We ran rev-vdW-DF2 on TiIr2Ga (space group Fm-3m) and found that its density of states within about 0.2 eV of the Fermi energy is 1.334 states/eV per atom and its ⟨v<sub>F</sub>⟩ is 1.774 10⁵ m/s.
We ran DFT (PBEsol) on Hf<sub>2</sub>CN (space group Pmma, no. 51) and found that its electron-phonon coupling parameter is 0.734 and its electronic MFP λ<sub>e</sub> (T = 300 K) is 4.684 nm.
When AgAlS<sub>2</sub> (space group P-4m2, no. 115) is calculated with DFT (r2SCAN), the volume per atom is 21 Å^3/atom. When AgAlS2 (P3m1) is measured, the volume is 18.14 Å³/atom (diffraction).
When Y<sub>2</sub>SSe<sub>2</sub> (space group Immm, no. 71) is calculated with DFT (PBEsol), the lowest zone-centre optic mode frequency (negative when imaginary) is 92.16 cm^-1, the average high-frequency dielectric constant is 7.394, the direction-averaged lattice contribution to the thermal conductivity at 300 K is 7.405 W m⁻¹ K⁻¹, the isotropic average of the lattice thermal conductivity tensor at 300 K in the absence of isotopic disorder is 7.522 W m⁻¹ K⁻¹ and the zero-frequency electronic refractive index (directional average) is 2.719.
When Cd<sub>4</sub>ZnS<sub>3</sub>Se<sub>2</sub> (space group Imm2, no. 44) is calculated with PET-OMat-S+D3(BJ) (machine-learned potential), the volume per atom is 25 Å^3/atom.
When Ti3AuN (space group No. 221) (biaxial ε∥ = +1%, (001) plane) is calculated with PET-OMat-S (machine-learned potential), the total energy per atom referenced to zero strain is 2.774 meV per atom and the average in-plane normal stress (+ tensile, − compressive) is 3.127 GPa.
When chalcopyrite ZnSiAs<sub>2</sub> is calculated with RS-DDH, the computed direct band gap is 1.649 eV. Experiment gives ZnSiAs2 (I-42d) a smallest direct gap of 2.12 eV (300 K, reflectance spectra).
When Be<sub>2</sub>SnPbP<sub>4</sub> (space group I-4, no. 82) is calculated with SCAN0, the computed VBM–CBM gap is 1.5 eV.
We ran DFT (r2SCAN) on white tin (Sn) ([001] axis strained uniaxially by +1%) and found that its avg. transverse strain ε<sub>T</sub> is -0.251 %.
When In<sub>2</sub>Pd<sub>3</sub>Zn (space group P4/mmm, no. 123) is calculated with r²SCAN+rVV10, the volume per atom is 16 Å^3/atom.
When IrSbTe (space group Pca2<sub>1</sub>, no. 29) is calculated with DFT (r2SCAN) (remark: without LO-TO splitting), the highest optical phonon frequency at Γ is 209 cm^-1.
When Ti<sub>2</sub>Ru<sub>3</sub>PtAl<sub>2</sub> (space group I-4m2, no. 119) is calculated with AM05, the ΔH<sub>f</sub> is -0.9 eV per atom.
We ran DFT (PBEsol) on OsPdBi (space group F-43m) and found that its volume per atom is 20 Å^3/atom.
We ran AM05 on Rb<sub>2</sub>ZnF<sub>6</sub> (space group Fm-3m, no. 225) (remark: doubtful: a missing or small moment may come from starting with too little spin, or none) and found that its density of states within about 0.2 eV of the Fermi energy is 1.392 states/eV per atom.
When CdHgTe2 (space group P-4m2) is calculated with DFT (PBEsol), the lowest zone-centre optic mode frequency (negative when imaginary) is 24.88 cm^-1, the direction-averaged lattice contribution to the thermal conductivity at 300 K is 1.947 W m⁻¹ K⁻¹, the in-plane (⊥ c) lattice thermal conductivity at 300 K is 1.974 W m⁻¹ K⁻¹ and the isotropic average of the lattice thermal conductivity tensor at 300 K in the absence of isotopic disorder is 1.956 W m⁻¹ K⁻¹.
When Mg<sub>3</sub>ZnS<sub>4</sub> (space group R-3m, no. 166) is calculated with DFT (r2SCAN), the static relative permittivity is 23.